Q: What does optPBE-vdW give for RbLiCdTe2 in I-4m2?
A: The orientationally averaged effective hole mass (harmonic average) is 0.410 m_0.

Q: What does PET-OMAD-S (machine-learned potential) give for MgBeZn2Te4 in R3m?
A: The formation energy is -0.5 eV per atom.

Q: What does LAK give for B1 germanium carbide?
A: The density of states within about 0.2 eV of the Fermi energy is 0.365 states/eV per atom and the average vF is 6.915 10⁵ m/s.

Q: What does r2SCAN meta-GGA give for MgCuPd2 in P4/mmm?
A: The volume is 14 Å³/atom.

Task: estimate the PET-OMAD-S (machine-learned potential) result for wolframite-type scandium orthotantalate in P2/c.
Answer: volume 12 Å³/atom

Q: What does DFT (PBEsol) give for tantalum monophosphide in R3m?
A: The calculated energy band gap is 0.0 eV.
In experiments on TaP (I41md), the band gap is 0 eV (metallic, no gap).

Task: estimate the HSE06 hybrid DFT result for ordered BaMgTe1.5Se0.5 in Pm.
Answer: calculated energy band gap 2.2 eV

Task: estimate the r2SCAN meta-GGA result for TiRh2Al3 in P4/mmm.
Answer: ρ(300 K) 18 μΩ·cm